First-principles data

We ran r²SCAN on NiMoP2 in P63/mmc and found that its mean atomic volume is 13.4 Å³/atom. We ran r2SCAN+U on Ta2V4O9 in C2/c and found that its mean atomic volume is 11.1 Å³/atom. When Ag3PS4 in C2 is calculated with r2SCAN+rVV10, the mean atomic volume is 20.8 Å³/atom. When Ag3PS4 (Pmn21) is measured, the volume is 21.32 Å³/atom (diffraction). When AlScO3 in C2/m is calculated with r²SCAN, the mean atomic volume is 11.2 Å³/atom. In experiments on AlScO3 (Pnma), the volume is 9.30 Å³/atom (diffraction). When VTe3 in Cmcm is calculated with r2SCAN+rVV10, the mean atomic volume is 25.2 Å³/atom. We ran PBE0 on TiGaAcSrO6 in P4/nmm and found that its mean atomic volume is 12.0 Å³/atom. When o-SiP2 in Pnma is calculated with r2SCAN+rVV10, the mean atomic volume is 20.6 Å³/atom. In experiments on SiP2 (Pa-3), the volume is 15.36 Å³/atom (diffraction). When Ta4Sr5O15 in P-3m1 is calculated with HSE06, the mean atomic volume is 13.3 Å³/atom. We ran r²SCAN on AlSiAsO5 in C2/m and found that its mean atomic volume is 13.4 Å³/atom. We ran r²SCAN on In4S3 in C2/m and found that its mean atomic volume is 27.9 Å³/atom. We ran r2SCAN+rVV10 on Mo11Zn5Na6N22 in P3m1 and found that its mean atomic volume is 10.6 Å³/atom. When ReCaB4 in Pbam is calculated with r²SCAN, the mean atomic volume is 10.3 Å³/atom.